Simulation summary

[r²SCAN] rhombohedral EuZr2NbN4 (R-3m, no. 166): magnetic moment per atom = 0.00 μ_B/atom
[GGA-PBE] tetragonal Cr2AsO6 (P42/mnm, no. 136): shear modulus μ = 115 GPa, Young's modulus = 294 GPa
[r²SCAN] Ti4Ga3 (P6/mmm): ρ = 6.11 g/cc, E_hull (compound itself excluded from the hull) = 31 meV/atom, cohesive energy = 4.38 eV atom⁻¹, electronic density of states at the Fermi level N(EF) = 0.38 per eV per atom
[r²SCAN] FeCo3P4 (Pmc21): formation energy per atom = -0.50 eV atom⁻¹
[r²SCAN] orthorhombic CsBaZrF7 (Cmcm, no. 63): ρ = 4.00 g/cc, E_hull (compound itself excluded from the hull) = 53 meV/atom, cohesive energy = 5.38 eV atom⁻¹
[r2SCAN+rVV10] hexagonal UOF2 (P63/mmc, no. 194): largest local moment = 1.67 μB, net magnetization = 0.00 T, energetic preference for ferromagnetism over the lowest-lying alternative ordering = -3 meV per magnetic atom
[r2SCAN+rVV10] MgGaSe2Br (I-42d): formation energy per atom = -1.11 eV atom⁻¹
[r²SCAN] orthorhombic PdRhTe (Pnma, no. 62): bulk modulus K = 142 GPa
[r2SCAN+U] tetragonal sodium nickelate (NaNiO2) (I-42d, no. 122): formation energy per atom = -1.19 eV atom⁻¹
[a Pourbaix diagram (r2SCAN+U, with tabulated energies of ions and oxides)] rutile manganese(IV) oxide: highest atomic fraction in aqueous or gaseous species (excluding O and H atoms) at pH 0 over the potential range 1.23 to 1.8 V = 100 %, volume of O-bearing solid corrosion products normalised to the parent volume where the parent is least stable in the 1.23 to 1.8 V window at pH 0 = 0.0, maximum Pourbaix decomposition energy at pH 0 from 1.23 to 1.8 V = 0.23 eV atom⁻¹
[r²SCAN] Ba2SrHf2SnO9 (P-3m1): mean atomic volume = 14.2 A^3/atom
[r²SCAN] L10 MnGa (P4/mmm): largest local moment = 3.44 μB, net magnetization = 0.00 T, absolute value of the spin polarization at EF = 0.0 %, energetic preference for ferromagnetism over the lowest-lying alternative ordering = -73 meV per magnetic atom [measured: MnGa (L1_0, P4/mmm): saturation magnetisation 0.78 T]
[r²SCAN] hexagonal Hf3Nb2Ir3 (P63/mcm, no. 193): ρ = 14.92 g/cc, E_hull (compound itself excluded from the hull) = 12 meV/atom, cohesive energy = 7.46 eV atom⁻¹, electronic density of states at the Fermi level N(EF) = 0.84 per eV per atom
[r²SCAN] Li8Bi2O7 (Cm): mean atomic volume = 11.9 A^3/atom
[GGA-PBE] β-diindium triselenide (R-3m, no. 166): formation energy per atom = -0.48 eV atom⁻¹ [measured: In2Se3 (phase not stated): formation enthalpy -82 kcal/mol (298 K)]
[r²SCAN] K2Bi2MnTe5 (Cm): calculated VBM–CBM gap = 1.32 eV
[HSE] rhombohedral sodium metaphosphate (NaPO3) (R32, no. 155): calculated minimum direct band gap = 6.69 eV
[GGA-PBE] rhombohedral sodium gadolinium sulfide (NaGdS2) (R-3m, no. 166): mean atomic volume = 23.5 A^3/atom [measured: volume 23.16 Å³/atom (293 K, diffraction)]
[GGA-PBE] tetragonal Tl2HgSnTe4 (I-42m, no. 121): formation energy per atom = -0.23 eV atom⁻¹
[HSE] monoclinic NaCuZr2S5 (C2/m, no. 12): calculated VBM–CBM gap = 1.39 eV
[GGA-PBE] CuCr2Te4 (Fd-3m): mean atomic volume = 25.1 A^3/atom
[the Wannier-Mott model (on r2SCAN's masses and permittivity)] trigonal BaMgAsH (P31m, no. 157): calculated binding energy of the exciton associated with the optical gap = 0.07 eV
[r²SCAN] orthorhombic ZrMn4P2 (Cmmm, no. 65): magnetic moment per atom = 0.00 μ_B/atom
[GGA-PBEsol] U2RhC2 (I4/mmm): Hubbard-I promotion energy of an f electron into empty conduction states = 2.1 eV